Simulation summary

Mg4Au3Sn (space group R-3m) (constrained to the Mg4Au3Ga lattice) was studied in HSE06, where its near-Fermi-level density of states (DOS, window half-width ≈ 0.2 eV) equals 0.227 states/eV per atom.
Ag8Al (space group I4/mmm) (constrained to the Ag8Pb lattice) was studied in PBEsol (remark: doubtful), where its near-Fermi-level density of states (DOS, window half-width ≈ 0.2 eV) equals 0.323 states/eV per atom.
CoCu2Al3 (space group P-3m1) was studied in HSE06, where its near-Fermi-level density of states (DOS, window half-width ≈ 0.2 eV) equals 0.195 states/eV per atom.
dinickel germanide (space group P6_3/mmc) (ε_[11-20] = -0.8%, uniaxial) was studied in rSCAN, where its near-Fermi-level density of states (DOS, window half-width ≈ 0.2 eV) equals 0.580 states/eV per atom.
Within HSE06, CoNi4Cu3 (space group P2/m) (+1% equibiaxial strain in (001)) is found to have a near-Fermi-level density of states (DOS, window half-width ≈ 0.2 eV) of 0.272 states/eV per atom, a spin polarization ratio near the Fermi energy of -17.85 % and a maximum spin magnetic moment on a single atom of 2.230 μB.
HfNb3Mo3Al (space group R3) was studied in MS2 (remark: doubtful: the average over energy may be far from the value at the Fermi level itself, and can even change the other way), where its near-Fermi-level density of states (DOS, window half-width ≈ 0.2 eV) equals 0.609 states/eV per atom.
H2Hg2O3 (space group P-3m1) was studied in BEEF-vdW, where its near-Fermi-level density of states (DOS, window half-width ≈ 0.2 eV) equals 0.306 states/eV per atom, its elastic stiffness constant C11 equals 68.15 GPa, its elastic stiffness constant C12 equals 49.00 GPa, its elastic stiffness constant C13 equals 14.52 GPa, its elastic stiffness constant C33 equals 35.20 GPa and its elastic stiffness constant C44 equals 1.56 GPa.
Within LDA (VWN), Nb7Pt (space group I4/mmm) is found to have a near-Fermi-level density of states (DOS, window half-width ≈ 0.2 eV) of 0.819 states/eV per atom.
Within PBEsol, Ag2Cu7 (space group Immm) is found to have a near-Fermi-level density of states (DOS, window half-width ≈ 0.2 eV) of 0.274 states/eV per atom, an arithmetic mean of the Voigt and Reuss shear moduli of 36.53 GPa, a Young's modulus E in the Hill approximation of 101.3 GPa, a Voigt-Reuss-Hill Poisson ratio ν_VRH of 0.387, a longitudinal sound velocity vl (polycrystalline) of 4.524 km s⁻¹ and a transverse sound velocity vt of the polycrystalline aggregate of 1.943 km s⁻¹.
Within PBEsol, Pt3Mn4 (space group R3) (at 15 GPa) (remark: not the ground state; doubtful: the cells may be in different spin or electronic states, so their differences needn't come from the stated change) is found to have a near-Fermi-level density of states (DOS, window half-width ≈ 0.2 eV) of 1.253 states/eV per atom, a maximum spin magnetic moment on a single atom of 1.520 μB and a spin polarization ratio near the Fermi energy of 3.76 %.
Within PBEsol, Ba3CaLa2N4 (space group Pm) (at 4.5 GPa) is found to have a near-Fermi-level density of states (DOS, window half-width ≈ 0.2 eV) of 0.332 states/eV per atom.
Pd3Al2Sn3 (space group R-3m) was studied in r2SCAN, where its near-Fermi-level density of states (DOS, window half-width ≈ 0.2 eV) equals 0.344 states/eV per atom.
Sc3NiGa3Ge2 (space group P-62m) was studied in SG4, where its near-Fermi-level density of states (DOS, window half-width ≈ 0.2 eV) equals 0.508 states/eV per atom.
Sn3S4Te2 (space group P3m1) (constrained to the Mo3S4Te2 lattice) was studied in r2SCAN+rVV10, where its near-Fermi-level density of states (DOS, window half-width ≈ 0.2 eV) equals 0.277 states/eV per atom.
cubic LaTiO3 (space group Pm-3m) (at 4 GPa) was studied in HSE06, where its near-Fermi-level density of states (DOS, window half-width ≈ 0.2 eV) equals 0.234 states/eV per atom.
Mn2Fe5Co (space group P4mm) was studied in rev-vdW-DF2, where its near-Fermi-level density of states (DOS, window half-width ≈ 0.2 eV) equals 0.947 states/eV per atom, its spin polarization ratio near the Fermi energy equals 45.00 % and its maximum spin magnetic moment on a single atom equals 2.504 μB.
Within r2SCAN, V2AuAl (space group I4/mmm) is found to have a near-Fermi-level density of states (DOS, window half-width ≈ 0.2 eV) of 0.640 states/eV per atom, an arithmetic mean of the Voigt and Reuss shear moduli of 56.67 GPa, a Young's modulus E in the Hill approximation of 154.1 GPa, an elastic stiffness constant C11 of 220.4 GPa, an elastic stiffness constant C12 of 211.6 GPa and an elastic stiffness constant C13 of 118.0 GPa.
Within r2SCAN, RbMnBi (space group P4/nmm) (remark: not the ground state) is found to have a near-Fermi-level density of states (DOS, window half-width ≈ 0.2 eV) of 0.262 states/eV per atom, a spin polarization ratio near the Fermi energy of -76.03 % and a maximum spin magnetic moment on a single atom of 4.437 μB. Experiment gives RbMnBi (P4/nmm) an ordered moment of 4.24 μB (for Mn, at 4.2 K, by neutron diffraction, on a powder).
ScZrP2 (space group P4/mmm) was studied in OFR2, where its near-Fermi-level density of states (DOS, window half-width ≈ 0.2 eV) equals 0.340 states/eV per atom and its average Fermi velocity equals 7.024 10⁵ m/s.
Within TPSS, rock-salt carborundum is found to have a near-Fermi-level density of states (DOS, window half-width ≈ 0.2 eV) of 0.132 states/eV per atom.
Within vdW-DF-cx, MoNiAg2Al6 (space group Amm2) (-1% uniaxial strain along [100]) is found to have a near-Fermi-level density of states (DOS, window half-width ≈ 0.2 eV) of 0.335 states/eV per atom.
Within r2SCAN, Rh2NiCu5 (space group C2/m) is found to have a near-Fermi-level density of states (DOS, window half-width ≈ 0.2 eV) of 0.640 states/eV per atom, a spin polarization ratio near the Fermi energy of -28.60 % and a maximum spin magnetic moment on a single atom of 0.529 μB.
Within rSCAN, Ba2BiVN4 (space group P4mm) (at 4 GPa) is found to have a near-Fermi-level density of states (DOS, window half-width ≈ 0.2 eV) of 0.162 states/eV per atom.
ZrSnSSe3 (space group Cm) (+1.6% equibiaxial strain in (100)) was studied in rev-vdW-DF2, where its near-Fermi-level density of states (DOS, window half-width ≈ 0.2 eV) equals 0.287 states/eV per atom, its ΔE vs. the undeformed cell equals 3.976 meV/atom and its average in-plane stress (σxx + σyy)/2 (tensile > 0) equals 1.456 GPa.
Within r2SCAN+SOC, WCoNi2Al4 (space group P4/mmm) is found to have a near-Fermi-level density of states (DOS, window half-width ≈ 0.2 eV) of 0.372 states/eV per atom, a maximum spin magnetic moment on a single atom of 1.328 μB and a largest single-atom μ_orb (magnitude) of 0.074 μB.
Within PBEsol, BaNiBiO6 (space group P312) (remark: doubtful: the average over energy may be far from the value at the Fermi level itself, and can even change the other way) is found to have a near-Fermi-level density of states (DOS, window half-width ≈ 0.2 eV) of 0.958 states/eV per atom.
molybdenum mononitride (space group Pnma) was studied in PBEsol, where its near-Fermi-level density of states (DOS, window half-width ≈ 0.2 eV) equals 0.419 states/eV per atom, its arithmetic mean of the Voigt and Reuss shear moduli equals 229.5 GPa, its Young's modulus E in the Hill approximation equals 569.2 GPa, its structural energy difference relative to the P63/mmc form equals -8.77 meV/atom, its Voigt-Reuss-Hill Poisson ratio ν_VRH equals 0.240 and its longitudinal sound velocity vl (polycrystalline) equals 8.506 km s⁻¹. As measured, MoN (P63mc) has a shear modulus of 190 GPa (ultrasonic sound velocities).
NiPdSn8 (space group C222) was studied in PBEsol (remark: doubtful), where its near-Fermi-level density of states (DOS, window half-width ≈ 0.2 eV) equals 0.347 states/eV per atom.
Within MS-B86bl, Ta4Mo3 (space group I4/mmm) is found to have a near-Fermi-level density of states (DOS, window half-width ≈ 0.2 eV) of 0.833 states/eV per atom.
V5Se2 (space group I4/mmm) (constrained to the Nb5Se2 lattice) was studied in rVV10, where its near-Fermi-level density of states (DOS, window half-width ≈ 0.2 eV) equals 1.269 states/eV per atom.
Pt8Al (space group I4/mmm) was studied in vdW-DF-C09, where its near-Fermi-level density of states (DOS, window half-width ≈ 0.2 eV) equals 0.912 states/eV per atom.
Ca2Pt (space group R-3m) (constrained to the Ba2Pt lattice) was studied in HSE06, where its near-Fermi-level density of states (DOS, window half-width ≈ 0.2 eV) equals 0.371 states/eV per atom and its average Fermi velocity equals 3.767 10⁵ m/s.